| Crystal | Space group | Case | Functional | Calculated band gap [eV] | measured |
|---|---|---|---|---|---|
| NbNO | I4_1md, No. 109 | at 16 GPa | PBE0@PBE | 2.93 | NbNO (P21/c): band gap = 2.1 eV (film) |